Compound	Space group	Case	Method	Remark	Result	observed
Br2ICl	C2/m	+3% biaxial strain in the (001) plane	TPSSh	-	theoretical VBM–CBM gap 2.08 eV	-
Ba3NAs	P63/mmc	-	r2SCAN+SOC	-	volume per atom 30.5 Å3/atom	-
LaRh2Zn3	P6/mmm	-1% uniaxial strain along [1-100]	GGA-PBEsol	-	theoretical VBM–CBM gap 0.00 eV	-
Ca3SiO	Imma	-	r²SCAN	-	volume per atom 20.7 Å3/atom	Ca3SiO (Pnma): volume 20.98 Å³/atom (diffraction)
MgHfZn	P4/nmm	-	MACE-MPA-0 (machine-learned potential)	doubtful: it relaxed to a cell whose proportions differ from the given one's by over 8%; without LO-TO splitting	highest phonon wavenumber at q = 0 (without LO–TO splitting) 218 cm⁻¹	-
Na2LaBiTe3S	Pm	-	GGA-PBEsol	doubtful	hole effective mass (harmonic mean over directions) 0.762 m0	-
LiO	P-62m	+3% uniaxial strain along [1-100]	GGA-PBEsol	-	theoretical VBM–CBM gap 1.88 eV	unstrained LiO (P63/mmc): optical gap 3.0 eV (powder, 295 K, UV/Vis diffuse reflectance)
Hf2TaSe2Te4	P3m1	-	r2SCAN+rVV10	-	lowest Γ-point phonon frequency excluding acoustic modes (imaginary reported as negative) 18.15 cm⁻¹	-
Sr2Cu2In	Immm	-	GGA-PBEsol	-	lowest Γ-point phonon frequency excluding acoustic modes (imaginary reported as negative) 90.43 cm⁻¹; λ 0.348; electron MFP at 300 K 6.588 nm	-
Ge2Si	I-4m2	-	HSE12s	-	volume per atom 21.8 Å3/atom	-
SrGa2P2	R-3m	-	optB88-vdW	-	volume per atom 22.8 Å3/atom	-
Y2Co2RhGe	C2/m	-	GGA-PBEsol	-	isotropic aggregate V_P 5.096 km s⁻¹; shear sound speed (polycrystalline) 2.535 km s⁻¹; Debye temperature from elastic wave velocities 337.1 K	-
TlIrTe2	P-3m1	-	HISS	without LO-TO splitting	highest phonon wavenumber at q = 0 (without LO–TO splitting) 193 cm⁻¹	-
K6O2Te	P-31m	on the lattice of K6O2Se	HSE	-	nearest-neighbor distance averaged over all atoms 2.664 Å; mean Te-site bond distance (CN = 6) 3.439 Å	-
LaRhAs	I41md	-2.25% biaxial strain in the (001) plane, other dimensions held	HSE	-	lowest Γ-point phonon frequency excluding acoustic modes (imaginary reported as negative) 74.06 cm⁻¹	-
InSnF5	Immm	+1.5% biaxial strain in the (001) plane	HSE	-	theoretical VBM–CBM gap 3.21 eV	-
HfRu4Zn2Ge	P4/mmm	-	optB88-vdW	-	volume per atom 14.7 Å3/atom	-
Ti4VC4	I4/m	on the lattice of Ti4HfC4	PET-OMat-S (machine-learned potential)	-	lowest Γ-point phonon frequency excluding acoustic modes (imaginary reported as negative) 213.4 cm⁻¹	-
TiMn7Ge4	C2/m	-	PET-OMat-S (machine-learned potential)	doubtful: the cell and its end members may not have kept one structure	Mn2Ge–Ti2Ge mixing energy (I4/mmm endmembers as reference) -3.207 meV atom⁻¹	-
wolframite-type NiMoO4	-	+2% biaxial strain in the (010) plane	MACE-MPA-0 (machine-learned potential)	not the ground state	E_strain 6.966 meV atom⁻¹; average in-plane stress (σ_xx + σ_yy)/2 (tensile > 0) 4.930 GPa	-
La3GdY4Bi4	C2/m	-	GGA-PBEsol	-	net spin moment 0.61 μB per atom	-
LiFeZr2O6	R3	-	MACE-MPA-0 (machine-learned potential)	-	lowest Γ-point phonon frequency excluding acoustic modes (imaginary reported as negative) 150.2 cm⁻¹	-
Ti2CoAl3	R-3m	at 2 GPa	HSE	without LO-TO splitting	highest phonon wavenumber at q = 0 (without LO–TO splitting) 556 cm⁻¹	-
ScGaSb2S6	Pm	-	DFT-LDA	-	theoretical minimum direct band gap 0.826 eV	-
double perovskite Ba2ScSbO6	-	+2.25% biaxial strain in the (001) plane	GGA-PBEsol	without LO-TO splitting	highest phonon wavenumber at q = 0 (without LO–TO splitting) 718 cm⁻¹	-
Ta2Nb2AsN3	Pmm2	-	r²SCAN	-	theoretical minimum direct band gap 0.527 eV	-
cassiterite (SnO2)	-	+3.6% uniaxial strain along [001], other dimensions held	QSGW	-	theoretical minimum direct band gap 3.280 eV	unstrained SnO2 (rutile, P42/mnm): band gap 3.7 eV (0 K)
Ni3Ga2Ge	P-3m1	-	DFT-LDA	-	formation energy from the elements -0.29 eV per atom	-
Mg2CdZnO4	I-42m	-	r²SCAN	-	static relative permittivity 7.4	-
Zn2SnTe4	I-4	-	r2SCAN+D3(BJ)	doubtful	direction-averaged optical dielectric constant 9.766; mean long-wavelength refractive index 3.125	-
Mg6SSe2Te3	Pm	+1.2% biaxial strain in the (100) plane	GGA-PBEsol	-	lowest Γ-point phonon frequency excluding acoustic modes (imaginary reported as negative) 36.81 cm⁻¹; direction-averaged optical dielectric constant 5.239; mean long-wavelength refractive index 2.289	-
CdGeAsSb	Cc	-1% biaxial strain in the (100) plane	HSE	-	theoretical minimum direct band gap 0.398 eV	-